DFT results

Formula  Symmetry  Case  experiment  Functional  Volume [Å³/atom]
PtSe2Cl6  P-1, No. 2  -  -  PET-OMat-S+D3(BJ) (machine-learned potential)  26.9
AgInSe2  R-3m, No. 166  (11-20)-plane biaxial strain: -0.75%  unstrained AgInSe2 (I-42d): volume 27.27 Å³/atom (diffraction)  HSE06  22.5
Li4OBr2  I4/mmm  +1.5% uniaxial strain along [110]  -  PET-MAD-S 1.6 (machine-learned potential)  15.2
Zr2WTa3  R-3m, No. 166  -  -  vdW-DF2  21.1
Ga2Se2S  Cm, No. 8  -  -  LDA  24.6
V5Fe  P4/mmm, No. 123  -  -  LDA  12.0
SnSi4  C2/m, No. 12  -  -  r2SCAN  22.6
Ag2CuAl9  P-3m1, No. 164  -  -  r²SCAN-L  15.9
LiI  P-3m1  +0.5% uniaxial strain along [1-100]  unstrained LiI (Fm-3m): volume 27.00 Å³/atom (diffraction)  rev-vdW-DF2  32.7
Mg3Sc4Ir  P4/mmm  -  -  r2SCAN  21.7
Li5AgH4At2  C222, No. 21  -  -  PBEsol  15.2
Lu2BiSbO8  C2  -  -  PBEsol  12.3
Ni2CuIn3  Cmmm, No. 65  -  -  r2SCAN  17.4
AlGa2PAs2  I-4m2, No. 119  -  -  HSE06  22.1
Mg3SSe2  Immm, No. 71  -  -  r2SCAN  19.4
TaTiVCu  Ama2, No. 40  -  -  HSE06  14.9